## ordered Mg0.5Cd0.5S, film, in (11-20) orientation,, ~8 Å slab cut parallel to the {110} planes of the cubic parent structure
WC results
calculated band gap Eg: 2.36 eV

## L10 PdAu in P4/mmm, (110) face, 8.0-Å-thick slab
PBEsol results
remark: doubtful
DOS within ~0.2 eV of EF: 0.976 states/eV per atom

## Li-Pb compound Li7Pb2 in Cmmm, neutral vacant Li site (VLi) (site 1 of 6), Pb-rich limit, 36-atom supercell
MACE-MPA-0 (machine-learned potential) results
defect formation energy: 0.29 eV

## HfCoNiSi2 (hafnium cobalt nickel silicide) in C2/m, Al on the Co site (AlCo), site fraction 1/6
r2SCAN results
remark: doubtful: a missing or small moment may come from starting with too little spin, or none
DOS within ~0.4 eV of EF: 0.511 states/eV per atom

## CoNiAl2 in P21, (100) surface, 13.7 Å film
PET-OMat-S (machine-learned potential) results
surface energy γ: 1.83 J m⁻²

## La4CuPtO8 (lanthanum copper platinum oxide) in Cmmm
PBE results
remark: doubtful: it includes the strain energy of another functional's geometry
enthalpy of formation: -2.50 eV per atom

## InGaAlN3 in P21
PBEsol results
conduction-band effective mass: 0.18 m_e

## CrRu2Si (chromium ruthenium silicide) in Fm-3m, (110) face, 4.1-Å-thick slab
PBEsol results
remark: not the ground state
average distance from each atom to its closest neighbor: 2.467 Å
film thickness t from the outermost nuclear positions: 2.156 Å
minimum interatomic distance: 2.466 Å

## B27 TiSi, (100) face, 9.7-Å-thick slab
PBEsol results
surface energy γ: 2.61 J m⁻²

## Hg2 Mg2 Se3 Te1 in P3m1, Bi on the Te site (BiTe), site fraction 1/4
r2SCAN results
remark: doubtful: the moment doesn't fit the electron count, so bands are partly filled on this k-mesh
net magnetic moment of the simulation cell (spin only): 0.733 Bohr magnetons
largest local spin magnetic moment μ_spin: 0.170 Bohr magnetons

## CoCuSi2 in Pmc21
PBEsol results
a-axis lattice constant: 3.375 Å
lattice parameter b: 5.647 Å
c: 5.144 Å
calculated density: 6.051 g/cm^3
average distance from each atom to its closest neighbor: 2.283 Å
minimum interatomic distance: 2.247 Å

## C2 Hf1 Si1 in R3m
HSE06@PBE results
calculated band gap Eg: 2.07 eV

## KMgNiO6I in P312
PBEsol results
largest local spin magnetic moment μ_spin: 1.535 Bohr magnetons

## NaBiS2 (sodium bismuth sulfide) in R-3m, (11-20) face, 6.0-Å-thick slab
PBE+D3(BJ) results
calculated band gap Eg: 0.52 eV
measured: NaBiS2 (alloy, Fm-3m): band gap 1.4 eV (nanostructure, optical absorption)

## ordered BaTe0.75Se0.25 in Pm-3m
MACE-MPA-0+D3(BJ) (machine-learned potential) results
average volume per atom: 41.1 Å^3/atom

## BaSr2Sn3O9 in P-3m1
rigid-ion Morse (force field) results
Voigt–Reuss–Hill shear modulus: 92.13 GPa
Young's modulus (Voigt–Reuss–Hill average): 230.6 GPa
elastic tensor component C11: 277.9 GPa
elastic tensor component C12: 92.96 GPa
elastic tensor component C13: 93.46 GPa
elastic tensor component C33: 275.7 GPa

## W-Ag compound W2Ag in Fmmm
r2SCAN results
DOS within ~0.2 eV of EF: 0.657 states/eV per atom
⟨vF⟩: 5.355 10⁵ m/s

## WS2 (tungsten sulfide), neutral vacant S site (VS) in a sheet, +1.2% in-plane biaxial strain, 36-atom supercell, W-rich conditions
PET-OMAD-S+D3(BJ) (machine-learned potential) results
defect formation energy: 2.30 eV

## Cu2InGaO4 (copper indium gallium oxide) in P-3m1, neutral In self-interstitial (In_i), 32-atom supercell, elemental reference states
MACE-MPA-0 (machine-learned potential) results
defect formation energy: 2.97 eV

## Y2ScAlN4 in R3m
PBE results
enthalpy of formation: -1.49 eV per atom

## As3 Ga2 In4 P3 in Cm
r2SCAN results
average volume per atom: 25.1 Å^3/atom

## Li-Cd compound Li3Cd in Fm-3m, (110) face, 4.7-Å-thick slab
PBEsol results
average distance from each atom to its closest neighbor: 2.849 Å
film thickness t from the outermost nuclear positions: 3.248 Å
minimum interatomic distance: 2.798 Å

## PbGe in F-43m
AM05 results
remark: doubtful: it includes the strain energy of another functional's geometry
enthalpy of formation: 0.28 eV per atom

## Al1 As2 Ga1 In1 Sb1 in C2
LDA results
remark: doubtful: it includes the strain energy of another functional's geometry
enthalpy of formation: -0.22 eV per atom